First-principles data

At the evGW0@r2SCAN level, tetragonal scandium orthoniobate (space group P-4m2) shows a calculated minimum vertical band gap of 3.509 eV. In experiments on ScNbO4 (monoclinic wolframite-type, P2/c), the band gap is 4.8 eV (powder, UV-vis diffuse reflectance).

At the rVV10 level, rhombohedral C3H12AlN (space group R3m) shows a calculated minimum vertical band gap of 5.383 eV.

According to HSE06 hybrid DFT, monoclinic ditantalum pentoxide (space group C2/m) (shear strain of +1.5% between the [001] and [010] directions) has a calculated minimum vertical band gap of 4.881 eV, a median energy of optical excitations of 9.636 eV, an elastic strain energy of 0.297 meV per atom and a shear stress of 0.352 GPa. Measurements on unstrained Ta2O5 (Amm2) find a band gap of 4.0 eV (powder, diffuse reflectance).

At the DFT (PBEsol) level, a nanosheet of ordered PbSe0.5Te0.5 shows a calculated minimum vertical band gap of 0.912 eV.

At the r2SCAN+D4 level, monoclinic C6H8As2 (space group P21/c) shows a calculated minimum vertical band gap of 1.325 eV.

According to DFT (PBEsol), CuAl2S3I (space group Cm) (+4.5% uniaxial strain along [100], other dimensions held) has a calculated minimum vertical band gap of 1.443 eV.

At the PBEsol0 level, hexagonal Pb3Si3N8 (space group P-6) (+1.6% (0001) biaxial strain) shows a calculated minimum vertical band gap of 1.759 eV.

At the B3LYP level, HgZnSi2O6 (space group P3m1) shows a calculated minimum vertical band gap of 1.480 eV and a median energy of optical excitations of 9.076 eV.

According to r2SCAN meta-GGA, AuAsF4 (space group Pmn21) (remark: doubtful: the gap is so narrow that the bands may be crossed or inverted) has a calculated minimum vertical band gap of 0.590 eV.

According to HSE06 hybrid DFT, tetragonal ordered Ga0.2Al0.8N (space group I-4) (+3% strain along [110], no Poisson relaxation) has a calculated minimum vertical band gap of 4.621 eV.

According to r2SCAN+D3(BJ), SeOI2 (space group P21/c) (at 1 GPa) has a calculated minimum vertical band gap of 1.520 eV.

At the r2SCAN0 level, monoclinic W2Mo2S2Te5Se (space group Cm) shows a calculated minimum vertical band gap of 2.304 eV.

At the HSE06 hybrid DFT level, BaGa2Se4 (space group Cccm) (+2.25% biaxial strain in the (010) plane, other dimensions held) shows a calculated minimum vertical band gap of 3.063 eV.

At the B3LYP+SOC level, triclinic C2H18CdN2O12S2 (space group P-1) (under 0.5 GPa pressure) shows a calculated minimum vertical band gap of 6.874 eV.

At the HSE06+D3 level, C3IN (space group P21/m) shows a calculated minimum vertical band gap of 4.434 eV.

At the B3LYP level, monoclinic Ca2GeS4 (space group P21/m) (in the unit cell of Sr2GeS4) shows a calculated minimum vertical band gap of 3.627 eV.